First-principles data

crystal & space group & case & functional & remark & result & experimental value \\
\hline
monoclinic CoNi$_{2}$ & C2/m & - & vdW-DF2 & doubtful: it includes the strain energy of another functional's geometry & energy of formation 0.09 eV per atom & - \\
orthorhombic Sn$_{3}$GeO$_{8}$ & Immm & -1.6% isotropic strain within the (001) plane & HSE06 & - & computed smallest direct gap 3.355 eV; median energy of the optical transitions 11.98 eV; energy relative to the unstrained cell 11.98 meV/atom; mean in-plane stress, positive in tension -10.55 GPa & - \\
rhombohedral Pb$_{2}$STe & R$\bar{3}$m & - & r2SCAN & - & transverse speed of sound in a polycrystal 1.898 km/s; elastic Debye temperature 200.9 K & - \\
rhombohedral Ta$_{2}$Mo$_{5}$ & R$\bar{3}$m & - & MS0 & - & volume 16.0 Å³ per atom & - \\
hexagonal Zr$_{3}$TiSb$_{4}$ & P$\bar{6}$m2 & P$\bar{6}$m2 configuration, 0% heteroatomic pairs & PBEsol & - & density of states within about 0.4 eV of the Fermi level 0.535 states/eV per atom; energy relative to the P3m1 order 0.843 meV/atom & - \\
TlGaSeTe & P-6m2 & - & HSE06+D3(BJ) & doubtful: it includes the strain energy of another functional's geometry & energy of formation -0.26 eV per atom & - \\
rhombohedral Bi$_{4}$Se$_{3}$Te$_{3}$ & R3m & +0.8% uniaxial deformation along [11$\bar{2}$0] & BEEF-vdW & - & energy relative to the unstrained cell 0.351 meV/atom; uniaxial stress, positive in tension 0.381 GPa & - \\
cubic Ag$_{3}$TlZrS$_{4}$ & P$\bar{4}$3m & - & HSE06 & - & computed band gap 2.91 eV & - \\
NiAgPd2In2 & P3m1 & +1% biaxial strain in the (11-20) plane & PBEsol & - & volume 16.1 Å³ per atom & - \\
In2Ga5As5Sb2 & R3m & at 2 GPa & r2SCAN & - & volume 25.3 Å³ per atom & - \\
tetragonal FeIrNi$_{6}$ & P4/mmm & - & LDA & - & volume 10.7 Å³ per atom & - \\
rhombohedral BiVCl$_{6}$ & R$\bar{3}$ & -1% uniaxial deformation along [0001] & BEEF-vdW & - & volume 26.4 Å³ per atom & - \\
hexagonal Co$_{3}$N & P6$_{3}$22 & - & r2SCAN & - & net moment 0.93 μB per atom & - \\
tetragonal CeBiTe & P4/nmm & -4.5% isotropic strain within the (100) plane & BEEF-vdW & - & density of states within about 0.2 eV of the Fermi level 2.028 states/eV per atom; spin polarisation near the Fermi level 84.82 %; largest spin moment on one atom 0.791 μB & - \\
Mg2Sc2Hf & I4/mmm & - & PET-MAD-S 1.6 (machine-learned potential) & - & volume 23.4 Å³ per atom & - \\
orthorhombic LiFeN & Pmn2$_{1}$ & - & r2SCAN & - & density of states within about 0.2 eV of the Fermi level 0.302 states/eV per atom & - \\
tetragonal Ti$_{4}$AuAl$_{3}$ & P4/mmm & - & SevenNet-l3i5 (machine-learned potential) & without LO-TO splitting & top optical phonon 325 cm⁻¹ & - \\
monoclinic Ta$_{5}$Ag & C2/m & - & EAM (force field) & doubtful: it relaxed to a cell whose proportions differ from the given one's by over 8% & lowest optical phonon at the zone centre (negative if imaginary) 72.90 cm⁻¹ & - \\
tetragonal V$_{5}$S$_{4}$ & I4/m & +1% uniaxial deformation along [001] & MS-B86bl & - & computed band gap 0.00 eV & - \\
HfNbO4 & I-4m2 & - & SevenNet-0 (machine-learned potential) & - & elastic constant C44 15.46 GPa; Poisson's ratio (Hill average) 0.418; longitudinal speed of sound in a polycrystal 5.322 km/s; transverse speed of sound in a polycrystal 1.997 km/s; elastic Debye temperature 281.3 K & - \\
monoclinic TiSi$_{4}$C$_{4}$Sn & Cm & - & r2SCAN & - & volume 13.7 Å³ per atom & - \\
monoclinic HfTaSeTe$_{3}$ & Pm & +1% isotropic strain within the (001) plane & r2SCAN+rVV10 & - & lattice constant a 6.595 Å; lattice constant b 3.799 Å; lattice constant c 6.678 Å; density 8.150 g/cm³; mean distance to the nearest neighbour 2.725 Å; shortest distance from Se to its first shell of neighbours 2.629 Å & - \\
CsCl-type YPd & - & - & sX-LDA & - & computed band gap 0.00 eV & - \\
TaWB & P4/mbm & - & MACE-MPA-0 (machine-learned potential) & - & lowest optical phonon at the zone centre (negative if imaginary) -28.28 cm⁻¹ & - \\
trigonal Cd$_{7}$HgS$_{6}$Se$_{2}$ & P3m1 & - & HSE06 & - & density 5.245 g/cm³; mean distance to the nearest neighbour 2.573 Å; lattice constant a 4.219 Å; lattice constant c 27.47 Å; mean distance from the Hg site to its 4 nearest neighbours 2.619 Å & - \\
tetragonal Nb$_{2}$Mn$_{4}$GeSi & P4/mmm & - & PET-OMat-S (machine-learned potential) & - & bulk modulus 218 GPa & - \\
monoclinic AlIn$_{3}$Ga$_{4}$As$_{6}$Sb$_{2}$ & Pm & - & PBEsol & - & volume 26.2 Å³ per atom & - \\
tetragonal MgFe$_{2}$B$_{2}$ & I4/mmm & - & PBEsol+SOC & - & density of states within about 0.4 eV of the Fermi level 0.508 states/eV per atom; largest spin moment on one atom 1.331 μB; largest orbital moment on one atom, in size 0.042 μB & - \\
trigonal Ti$_{3}$O & P$\bar{3}$1c & - & r2SCAN & - & lattice constant a 5.139 Å; lattice constant c 9.487 Å; density 4.885 g/cm³; mean distance to the nearest neighbour 2.113 Å & a = 5.15, c = 9.56 Å (diffraction) \\
rhombohedral ZrTeBrI & R3m & - & r2SCAN+D3(BJ) & - & mean electron mass 1.66 electron masses & - \\
triclinic C$_{10}$H$_{12}$N$_{2}$O$_{8}$Se$_{2}$ & P$\bar{1}$ & lattice parameters set to C$_{10}$H$_{12}$N$_{2}$O$_{8}$S$_{2}$ values & r2SCAN+D3(BJ) & doubtful & hole mass (harmonic mean over directions) 6.509 m_e & - \\
tetragonal Ce$_{2}$AsCl$_{2}$I & P4mm & +3% axial strain along [001] at fixed cross-section & PBEsol & - & mean distance to the nearest neighbour 3.010 Å; shortest distance from Cl to its first shell of neighbours 2.917 Å; longest distance from Cl to its first shell of neighbours 3.072 Å & - \\